DFT results

- NbKS3 in R3m: DFT-PBE cell volume per atom 24.2 Å^3/atom
- Mo2WZr3N6 in P3m1, at 10 GPa: PET-MAD-S 1.6 (machine-learned potential) cell volume per atom 10.8 Å^3/atom
- Al2Ru4NbTi in R-3m: DFT-PBE cell volume per atom 14.5 Å^3/atom
- Hf2Au in I4/mmm: PET-OMat-S (machine-learned potential) cell volume per atom 20.6 Å^3/atom [measured: volume 20.19 Å³/atom (diffraction)]
- CrLi2Na2O4 in Cmcm: PBE+U cell volume per atom 11.9 Å^3/atom
- AlGa3O6 in Cm: MACE-MPA-0 (machine-learned potential) cell volume per atom 10.5 Å^3/atom
- fcc La: optB88-vdW cell volume per atom 35.9 Å^3/atom [measured: volume 37.30 Å³/atom (diffraction)]
- MnSe in R-3m, at 6 GPa: PET-OMat-S (machine-learned potential) cell volume per atom 17.7 Å^3/atom [measured: MnSe (P63mc) at ambient pressure: volume 24.70 Å³/atom (diffraction)]
- ordered Ga0.5Al0.5Sb in Pmn21: DFT-PBEsol cell volume per atom 29.0 Å^3/atom
- LaAl2B in P6222: MACE-MPA-0 (machine-learned potential) cell volume per atom 18.7 Å^3/atom
- Mo3NbC2N2 in Pm, -2.4% biaxial strain in the (010) plane: DFT (LDA) cell volume per atom 9.8 Å^3/atom
- L10 PtCo, at 1.5 GPa: PET-OMat-S (machine-learned potential) cell volume per atom 13.3 Å^3/atom [measured: PtCo (P4/mmm) at ambient pressure: volume 13.34 Å³/atom (diffraction)]
- ordered SnHf0.5Ti0.5O3 in I4mm: SevenNet-0 (machine-learned potential) cell volume per atom 14.1 Å^3/atom
- ordered YAlGe0.5Si0.5 in C2/m: DFT-PBE cell volume per atom 20.1 Å^3/atom
- Sn4ZrS10 in P-3m1, +0.8% biaxial strain in the (0001) plane: PET-OMat-S+D3(BJ) (machine-learned potential) cell volume per atom 22.6 Å^3/atom
- Si7C3 in R3m, -1.5% biaxial strain in the (0001) plane: PET-OMAD-S (machine-learned potential) cell volume per atom 13.2 Å^3/atom
- α-SnSe: DFT (LDA) cell volume per atom 25.7 Å^3/atom [measured: SnSe (Fm-3m): volume 27.27 Å³/atom (diffraction)]
- ordered Sn0.25Si0.25Ge0.5 in P-4m2: SevenNet-l3i5 (machine-learned potential) cell volume per atom 25.2 Å^3/atom
- W3MoO12 in P4mm, at 12 GPa: DFT-PBEsol cell volume per atom 13.1 Å^3/atom
- FeBiO3 in R3c: DFT-PBEsol (remark: not the ground state) cell volume per atom 11.5 Å^3/atom [measured: volume 12.36 Å³/atom (296 K, diffraction)]
- InTl2I3 in Cmmm: MACE-MPA-0 (machine-learned potential) cell volume per atom 39.4 Å^3/atom
- PtNi3Si4 in Pmc21, +1% uniaxial strain along [100]: SevenNet-l3i5 (machine-learned potential) cell volume per atom 12.9 Å^3/atom
- TiMnCu2Te4 in I-42m, at 4 GPa: MACE-MPA-0 (machine-learned potential) cell volume per atom 26.8 Å^3/atom
- P2Te3 in Pnma, -3% biaxial strain in the (100) plane: PET-OMAD-S+D3(BJ) (machine-learned potential) cell volume per atom 23.0 Å^3/atom